In the lab, Bi8Te9 (R-3m) shows a formation enthalpy of -286.9 kJ/mol (powder, 298 K, EMF of concentration cells). We ran PBE on Bi8Te9 (R-3m, No. 166) and found that its E_form is -0.21 eV per atom.

When CrCu4Br6Cl (F-43m, No. 216) is calculated with r2SCAN+U, the E_form is -0.56 eV per atom.

When Cs3OBr (P63/mmc) is calculated with r2SCAN+rVV10, the E_form is -1.58 eV per atom.

We ran PBE on In2ZnS4 (Cmc21, No. 36) and found that its E_form is -0.53 eV per atom.

When CuRbCl3 (I4/mcm, No. 140) is calculated with r²SCAN, the E_form is -1.39 eV per atom.

We ran r²SCAN on LiSrPdH3 (P63/mmc) and found that its E_form is -0.52 eV per atom.

When NHCl4 (P-1, No. 2) is calculated with r2SCAN+D3, the E_form is 0.02 eV per atom.

We ran r²SCAN on VCu2NaO4 (I-42m, No. 121) (spin-restricted) and found that its E_form is -1.69 eV per atom.

We ran r²SCAN on Li5Ta3S10 (C2/m) (no spin) and found that its E_form is -1.26 eV per atom.

We ran r²SCAN on Gd2O (R-3m, No. 166) and found that its E_form is -1.96 eV per atom.

We ran r²SCAN on Cu2ZnGeS4 (P-42m) and found that its E_form is -0.55 eV per atom.

When RbBaPaZrO6 (P4/nmm) is calculated with r²SCAN, the E_form is -3.43 eV per atom.